First-principles data

1. Nb2Pd [Fmmm]: rev-vdW-DF2 volume 16.8 Å³/atom
2. B2GeSe4 [I422]: r²SCAN formation energy -0.07 eV/atom
3. Al2GaO6Sc [R3m]: PBEsol hole mass (harmonic mean over directions) 0.887 m_e, shear modulus (Hill average) 89.29 GPa, Young's modulus (Hill average) 234.2 GPa, elastic constant C11 327.1 GPa, elastic constant C12 197.5 GPa
4. MgRuGa [Pmmm]: PET-OMat-S (machine-learned potential) formation energy -0.23 eV/atom
5. BrClF2Sr2 [P4mm]: PBEsol static dielectric constant 9.0
6. BaBi2MnOTi [Pmmm]: BEEF-vdW (remark: doubtful) magnetic moment 0.52 μB/atom
7. Sn2WMoS8 [P3m1]: rVV10 (remark: without LO-TO splitting) highest zone-center phonon 400 cm-1
8. WRuNi2 [P4/mmm]: PBEsol elastic constant C13 209.0 GPa, elastic constant C33 414.6 GPa, elastic constant C44 177.8 GPa, Drude plasma energy (mean over directions) 4.240 eV, Drude plasma energy (in the basal plane) 4.192 eV, Drude plasma energy (along c) 4.335 eV
9. AuSnSrZn2 [I4mm]: HSE06 (remark: without LO-TO splitting) highest zone-center phonon 165 cm-1
10. Cd2Sn2SSe3 [P3m1]: rMS-RPBEl computed smallest direct gap 1.264 eV
11. Ca2HfP3SbZr [Pm], at 2 GPa: HSE06 density of states within about 0.2 eV of the Fermi level 0.109 states/eV per atom
12. BrILi4O [I4mm]: PBEsol bulk modulus 29 GPa
13. GeHfO3 [R3m]: PET-MAD-S 1.6+D3(BJ) (machine-learned potential) shear modulus (Hill average) 49.14 GPa, Young's modulus (Hill average) 131.7 GPa, elastic constant C11 264.2 GPa, elastic constant C12 154.3 GPa, elastic constant C13 85.99 GPa, elastic constant C33 145.7 GPa
14. Cs3I2N6Rb [P4]: SCAN+rVV10 formation energy -0.83 eV/atom
15. Zn3Mg2STe4 [R3m]: PBEsol formation energy -0.58 eV/atom
16. Pd2VZn [P4/mmm]: SCAN (remark: doubtful: it includes the strain energy of another functional's geometry) formation energy -0.40 eV/atom
17. B2Al3As5 [I-4m2]: HSE06 volume 18.9 Å³/atom
18. CdZn5Te6 [P-4m2]: r²SCAN lattice constant a 4.367 Å, lattice constant c 18.63 Å, density 5.630 g/cm³, mean distance to the nearest neighbour 2.667 Å
19. SrZrAs2O8 [C2/m]: r²SCAN highest zone-centre vibration of the computed cell 947.6 cm⁻¹
20. Cu4LiTi [F-43m], on the lattice of LiZrCu4: BEEF-vdW density of states within about 0.2 eV of the Fermi level 0.813 states/eV per atom
21. TiTaNb2 [Fm-3m]: PBEsol volume 17.2 Å³/atom
22. GeRu2W [P4/mmm]: r²SCAN density of states within about 0.2 eV of the Fermi level 0.600 states/eV per atom, mean Fermi velocity 5.163 10⁵ m/s, Drude plasma energy (mean over directions) 6.404 eV, Drude plasma energy (in the basal plane) 7.039 eV, Drude plasma energy (along c) 4.893 eV, resistivity times mean free path, ρλ (mean over directions) 7.997 10⁻¹⁶ Ω m²
23. CsRb2Au3As2 [R-3m]: PET-OMAD-S+D3(BJ) (machine-learned potential) (remark: without LO-TO splitting) highest zone-center phonon 235 cm-1
24. BaB2SiO6 [R-3]: PBEsol lowest optical phonon at the zone centre (negative if imaginary) 113.1 cm⁻¹, mean electronic relative permittivity 3.207, mean lattice thermal conductivity at 300 K 7.110 W/(m K), lattice thermal conductivity across the c axis at 300 K 9.104 W/(m K), lattice thermal conductivity along the c axis at 300 K 3.123 W/(m K), mean lattice thermal conductivity at 300 K with a single isotope of each element 7.173 W/(m K)
25. DyO6V2 [P-31m]: r²SCAN volume 11.5 Å³/atom
26. In3Sc [I4/mmm]: PBEsol volume 22.3 Å³/atom [observed: In3Sc (Pm-3m): volume = 22.18 Å³/atom (diffraction)]
27. AlV [Cmmm]: SCAN+rVV10 density of states within about 0.4 eV of the Fermi level 0.642 states/eV per atom
28. CaLiSn [I4/mmm]: OFR2 density of states within about 0.2 eV of the Fermi level 0.609 states/eV per atom
29. Sb4Se3 [R-3m]: rVV10 lowest optical phonon at the zone centre (negative if imaginary) 17.09 cm⁻¹
30. AlO3Y [P3m1], -2% biaxial strain in the (0001) plane: HSE06 computed smallest direct gap 4.954 eV
31. MgSe4Zn3 [Pm]: r²SCAN electron effective mass 0.15 m_e
32. Sr2HfSe4 [Pbam]: r²SCAN lowest optical phonon at the zone centre (negative if imaginary) 10.78 cm⁻¹, mean electronic relative permittivity 6.174, long-wavelength refractive index (mean over directions) 2.485